Calculated properties

Q: What does r2SCAN meta-GGA give for tetrataenite (FeNi)?
A: The max. atomic moment is 2.95 μB, the magnetic polarization J is 1.84 T, the absolute spin polarisation at the Fermi level is 55 % and the energetic preference for ferromagnetism over the lowest-lying alternative ordering is 137 meV per magnetic atom.
In the lab, Fe0.5Ni0.5 (alloy, Fm-3m) shows an ordered moment of 2.6 μB (for Fe, neutron diffraction and magnetometry). In the lab, FeNi (fcc, Fm-3m) shows a saturation magnetisation of 1.6 T.

Task: estimate the r2SCAN+U result for Gd1 Na1 O4 Ti1 [Pnma] (remark: the magnetic order is undecided).
Answer: max. atomic moment 6.85 μB, magnetic polarization J 0.00 T and energetic preference for ferromagnetism over the lowest-lying alternative ordering 0.0 meV per magnetic atom

Q: What does DFT (PBE) give for barium nickel tungstate [Fm-3m]?
A: The max. atomic moment is 1.56 μB, the magnetic polarization J is 0.00 T and the energetic preference for ferromagnetism over the lowest-lying alternative ordering is -45 meV per magnetic atom.
In experiments on Ba2NiWO6 (Fm-3m), the ordered moment is 2.3 μB (perovskite, for Ni, neutron diffraction).

Task: estimate the r2SCAN+rVV10 result for gadolinium borate [P2_1/c].
Answer: max. atomic moment 6.86 μB, magnetic polarization J 0.00 T and energetic preference for ferromagnetism over the lowest-lying alternative ordering -1 meV per magnetic atom
Measurements on GdBO3 (C2/c) find a saturation moment per atom of 1.32 μB (powder, 2 K, magnetisation saturated in 9 T).

Task: estimate the r2SCAN meta-GGA result for Zr2TiVO8 [I-42m].
Answer: max. atomic moment 0.71 μB, magnetic polarization J 0.09 T and energetic preference for ferromagnetism over the lowest-lying alternative ordering 1 meV per magnetic atom

Q: What does DFT (PBE) give for GdNbN2 [P63/mmc]?
A: The max. atomic moment is 6.76 μB, the magnetic polarization J is 0.00 T, the absolute spin polarisation at the Fermi level is 0.0 % and the energetic preference for ferromagnetism over the lowest-lying alternative ordering is -4 meV per magnetic atom.

Task: estimate the DFT (PBE) result for potassium hexachlorotantalate(IV) [Fm-3m].
Answer: max. atomic moment 0.54 μB, magnetic polarization J 0.04 T, absolute spin polarisation at the Fermi level 100 % and energetic preference for ferromagnetism over the lowest-lying alternative ordering 27 meV per magnetic atom

Q: What does r2SCAN meta-GGA give for Be1 Ge1 Mn1 [P4/nmm]?
A: The max. atomic moment is 3.59 μB, the magnetic polarization J is 0.00 T, the absolute spin polarisation at the Fermi level is 0.0 % and the energetic preference for ferromagnetism over the lowest-lying alternative ordering is -143 meV per magnetic atom.

Q: What does r2SCAN+U give for FeF3 [P4332]?
A: The max. atomic moment is 4.08 μB, the magnetic polarization J is 0.00 T and the energetic preference for ferromagnetism over the lowest-lying alternative ordering is -104 meV per magnetic atom.
In the lab, FeF3 (Fd-3m) shows an ordered moment of 3.32 μB (for Fe, by neutron scattering). In the lab, FeF3 (R-3c) shows a saturation magnetisation of 0.004 T (300 K).

Q: What does r2SCAN meta-GGA give for Ni4 Pt1 Rh3 [C222]?
A: The max. atomic moment is 0.97 μB, the magnetic polarization J is 0.77 T, the absolute spin polarisation at the Fermi level is 57 % and the energetic preference for ferromagnetism over the lowest-lying alternative ordering is 45 meV per magnetic atom.

Task: estimate the r2SCAN+U result for Ba1 Co4 O12 Ra3 [Pmm2] (remark: the magnetic order is undecided).
Answer: max. atomic moment 0.98 μB, magnetic polarization J 0.00 T and energetic preference for ferromagnetism over the lowest-lying alternative ordering 0.0 meV per magnetic atom

Task: estimate the r2SCAN+U result for Ce1 O4 U1 [R-3m].
Answer: max. atomic moment 0.96 μB, magnetic polarization J 0.00 T and energetic preference for ferromagnetism over the lowest-lying alternative ordering -1 meV per magnetic atom

Q: What does r2SCAN+U give for Co2 Li3 O5 [P-1]?
A: The max. atomic moment is 0.92 μB, the magnetic polarization J is 0.00 T and the energetic preference for ferromagnetism over the lowest-lying alternative ordering is -4 meV per magnetic atom.

Q: What does r2SCAN+U give for Fe1 O6 Si2 Sr1 [I4/m]?
A: The max. atomic moment is 3.44 μB, the magnetic polarization J is 0.00 T and the energetic preference for ferromagnetism over the lowest-lying alternative ordering is -14 meV per magnetic atom.

Task: estimate the r2SCAN+rVV10 result for Br6 Li2 Tc1 [P-31m].
Answer: max. atomic moment 2.10 μB, magnetic polarization J 0.00 T and energetic preference for ferromagnetism over the lowest-lying alternative ordering -25 meV per magnetic atom

Task: estimate the r2SCAN meta-GGA result for Ge1 Mn1 Pd2 [P6_3/mmc].
Answer: max. atomic moment 4.28 μB, magnetic polarization J 0.00 T, absolute spin polarisation at the Fermi level 0.0 % and energetic preference for ferromagnetism over the lowest-lying alternative ordering -5 meV per magnetic atom
When Ge1 Mn1 Pd2 (Fm-3m) is measured, the saturation moment per atom is 0.8 μB.

Task: estimate the r2SCAN+U result for Ir1 Mn1 O6 Sr1 [P312].
Answer: max. atomic moment 2.58 μB, magnetic polarization J 0.00 T and energetic preference for ferromagnetism over the lowest-lying alternative ordering -115.8 meV per magnetic atom

Q: What does HSE06 hybrid DFT give for Fe1 Ga1 Mn1 S4 [I-4]?
A: The max. atomic moment is 4.24 μB, the magnetic polarization J is 0.00 T and the energetic preference for ferromagnetism over the lowest-lying alternative ordering is -163 meV per magnetic atom.

Q: What does r2SCAN+rVV10 give for Cs2 Fe5 O8 [P3m1]?
A: The max. atomic moment is 3.66 μB, the magnetic polarization J is 0.00 T and the energetic preference for ferromagnetism over the lowest-lying alternative ordering is -288 meV per magnetic atom.

Q: What does r2SCAN meta-GGA give for Li5 O6 Os1 [C2/m]?
A: The max. atomic moment is 0.41 μB, the magnetic polarization J is 0.00 T and the energetic preference for ferromagnetism over the lowest-lying alternative ordering is -2 meV per magnetic atom.

Task: estimate the r2SCAN meta-GGA result for Ca1 Mn3 O12 V4 [Im-3].
Answer: max. atomic moment 3.54 μB, magnetic polarization J 1.10 T, absolute spin polarisation at the Fermi level 100 % and energetic preference for ferromagnetism over the lowest-lying alternative ordering 15 meV per magnetic atom

Task: estimate the DFT (PBE) result for Co2 La1 Ni3 [P6/mmm].
Answer: max. atomic moment 1.43 μB, magnetic polarization J 0.51 T, absolute spin polarisation at the Fermi level 79 % and energetic preference for ferromagnetism over the lowest-lying alternative ordering 43 meV per magnetic atom

Task: estimate the r2SCAN meta-GGA result for iron vanadate-II.
Answer: max. atomic moment 3.87 μB, magnetic polarization J 0.00 T and energetic preference for ferromagnetism over the lowest-lying alternative ordering -46 meV per magnetic atom
As measured, FeVO4 (P-1) has an ordered moment of 4.51 μB (for Fe, the largest of three sites, along the ellipse's major axis, at 2 K, by neutron diffraction).

Task: estimate the r2SCAN+rVV10 result for diamminenickel(II) chloride [Imm2].
Answer: max. atomic moment 1.50 μB, magnetic polarization J 0.00 T and energetic preference for ferromagnetism over the lowest-lying alternative ordering -161.9 meV per magnetic atom

Task: estimate the r2SCAN meta-GGA result for Co1 Fe2 Ge1 [P4/nmm].
Answer: max. atomic moment 2.84 μB, magnetic polarization J 1.54 T, absolute spin polarisation at the Fermi level 31 % and energetic preference for ferromagnetism over the lowest-lying alternative ordering 110 meV per magnetic atom
As measured, Co1 Fe2 Ge1 (F-43m) has a saturation moment per atom of 1.35 μB (polycrystal, 5 K, SQUID magnetometry at 5 T).

Q: What does r2SCAN+rVV10 give for CrSbO3 [R3c]?
A: The max. atomic moment is 2.34 μB, the magnetic polarization J is 0.00 T and the energetic preference for ferromagnetism over the lowest-lying alternative ordering is -10 meV per magnetic atom.

Task: estimate the r2SCAN meta-GGA result for As1 Cl5 V4 [C2/m].
Answer: max. atomic moment 2.44 μB, magnetic polarization J 0.00 T and energetic preference for ferromagnetism over the lowest-lying alternative ordering -120 meV per magnetic atom

Q: What does DFT (PBE) give for CuVCl4 [I-4]?
A: The max. atomic moment is 1.62 μB, the magnetic polarization J is 0.13 T and the energetic preference for ferromagnetism over the lowest-lying alternative ordering is 2 meV per magnetic atom.

Task: estimate the r2SCAN+rVV10 result for CoBr2 [P-3m1].
Answer: max. atomic moment 2.58 μB, magnetic polarization J 0.00 T and energetic preference for ferromagnetism over the lowest-lying alternative ordering -5 meV per magnetic atom
Experimentally, it has an ordered moment of 2.8 μB (for Co, by neutron diffraction).

Q: What does r2SCAN meta-GGA give for Cl2 Co9 O8 [P-4m2]?
A: The max. atomic moment is 2.31 μB, the magnetic polarization J is 0.00 T and the energetic preference for ferromagnetism over the lowest-lying alternative ordering is -114 meV per magnetic atom.

Q: What does r2SCAN+U+rVV10 give for Br4 Fe2 O1 [C2/m]?
A: The max. atomic moment is 3.46 μB, the magnetic polarization J is 0.00 T and the energetic preference for ferromagnetism over the lowest-lying alternative ordering is -294 meV per magnetic atom.

Task: estimate the r2SCAN meta-GGA result for C1 Ru3 V1 [Pm-3m].
Answer: max. atomic moment 1.67 μB, magnetic polarization J 0.15 T, absolute spin polarisation at the Fermi level 69 % and energetic preference for ferromagnetism over the lowest-lying alternative ordering 17.2 meV per magnetic atom